First-principles data

Calculations on VSnSe4 [P2/m] with PBE+D3(BJ) yield a mean interlayer distance of 5.681 angstrom.
In experiments on GaP (F-43m), the ionisation energy is 6.01 eV. With GGA-PBEsol, we obtain for the (11-20) surface of wurtzite GaP (slab thickness = 3.8 Å) a valence band maximum below the vacuum level of 5.80 eV.
Calculations on neutral antisite germanium on the sulfur sublattice (GeS) (site 1 of 2) in triclinic Ge₆S₂SeTe₃ [#1] (24-atom supercell, elemental reference states) with GGA-PBE (remark: doubtful: it includes the strain energy of another functional's geometry) yield a ΔE_f of 1.40 eV.
As measured, Ir (Fm-3m) has a volume of 14.15 Å³/atom (diffraction). Calculations on hcp Ir [P63/mmc] with MEAM (force field) yield a V/N of 14.2 Å3/atom.